Calculated properties

As measured, SnS (Pnma) has a cohesive energy of 682 kJ/mol (heats of formation). As measured, SnS (orthorhombic, Pnma) has a density of 5.2 g/cm³. monoclinic tin monosulfide [No. 9] (non-spin-polarized) was studied in r2SCAN+rVV10, where its density equals 4.88 g/cm³ and its cohesive energy equals 3.76 eV/atom.
Within band alignment in G0W0 (on r2SCAN's bands), a (011)-oriented surface of monoclinic gallium antimonate [No. 14] is found to have an ionisation energy by G0W0 of 9.63 eV and an electron affinity by G0W0 at the most stable face of 5.88 eV.
In experiments on Bi2Se3 (R-3m), the bulk modulus is 32.9 GPa (powder, equation-of-state fit). monoclinic bismuth selenide [No. 11] was studied in r2SCAN+rVV10, where its bulk modulus equals 30 GPa.
orthorhombic K<sub>2</sub>WO(O<sub>2</sub>)F<sub>4</sub> [No. 36] was studied in r2SCAN+rVV10, where its magnetic moment equals 0.00 μB/atom.